First-principles data

formula & space group & functional & volume per atom [Å³ per atom] & measured \\
\hline
ZnMgS$_{2}$ & Cm, monoclinic & r2SCAN & 21.1 & - \\
Ba$_{2}$TeH$_{2}$ & I4/mmm, tetragonal & LDA & 24.8 & - \\
NiSrSi$_{2}$ & P2$_{1}$/m, monoclinic & PBEsol & 17.8 & - \\
HfZrPt2AlBi & #82 & r2SCAN & 21.2 & - \\
VF$_{3}$ & Pnma, orthorhombic & r2SCAN+rVV10 & 12.2 & VF3 (R-3c): volume 12.95 Å³/atom (diffraction) \\
Sn$_{3}$Pt$_{2}$PdSc$_{3}$ & P$\bar{6}$2m, hexagonal & PBEsol & 19.0 & - \\
CsTlTcFCl5 & Imm2 & r2SCAN & 27.3 & - \\
Bi$_{2}$Sr$_{5}$O$_{2}$ & P4/mmm, tetragonal & LDA & 27.0 & - \\
W$_{2}$S$_{3}$Te & P2/m, monoclinic & MACE-MPA-0+D3(BJ) (machine-learned potential) & 19.2 & - \\
TaAl$_{2}$NaO$_{6}$ & R$\bar{3}$, rhombohedral & PBEsol0 & 10.7 & - \\
TaPdZn2 & P4/mmm & PBEsol & 14.6 & - \\
TiZrSe$_{4}$ & C2/m, monoclinic & rVV10 & 24.3 & TiZrSe4 (P2/m): volume 23.13 Å³/atom (diffraction) \\
Au$_{4}$Ba$_{2}$SiGeS$_{4}$Se$_{4}$ & P2, monoclinic & HSE06 & 26.9 & - \\
Ga$_{2}$PBi & I$\bar{4}$2d, tetragonal & PBEsol & 25.1 & - \\
TiNb3Ni4 & I4mm & PET-OMat-S (machine-learned potential) & 14.4 & - \\
LaBa$_{2}$N$_{2}$ & C2/m, monoclinic & rev-vdW-DF2 & 26.8 & - \\
ScPo & P63/mmc & r2SCAN+D3(BJ) & 27.5 & volume 26.50 Å³/atom (diffraction) \\
Zn$_{7}$Mg$_{5}$Ge$_{6}$O$_{24}$ & P1, triclinic & r2SCAN & 13.3 & - \\
ScTiNi4Ga2 & Amm2 & SevenNet-0 (machine-learned potential) & 14.0 & - \\
Ti2Se5S & Pm & HSE06+D3 & 21.0 & - \\
IrTa$_{3}$ & Pm$\bar{3}$n, cubic & r2SCAN & 17.0 & - \\
Mo5WSi2 & P-4m2 & PET-OMat-S (machine-learned potential) & 14.8 & - \\
Sn$_{2}$HfIn$_{4}$O$_{12}$ & P1, triclinic & r2SCAN & 12.2 & - \\
CoLaC & P2$_{1}$/c, monoclinic & r2SCAN & 15.6 & - \\
Al$_{3}$Mn & P4$_{2}$/mnm, tetragonal & r2SCAN & 16.0 & - \\
Ba$_{5}$Se$_{4}$Te & Immm, orthorhombic & PET-OMAD-S (machine-learned potential) & 36.6 & - \\
Sr2SeH2 & C2/m & r2SCAN & 20.3 & - \\
Hg$_{2}$CdSe$_{3}$ & Cmc2$_{1}$, orthorhombic & HSE06 & 29.3 & - \\
RhCoHf$_{2}$ & P4/mmm, tetragonal & PBEsol & 15.9 & - \\
CsRbMgI4 & I4mm & WC & 43.9 & - \\
Al$_{2}$Ga$_{2}$PtIr$_{3}$Zr$_{4}$ & Imm2, orthorhombic & PBEsol & 17.0 & - \\
Mg3Pt4Cd & Fmmm & PBEsol & 15.7 & - \\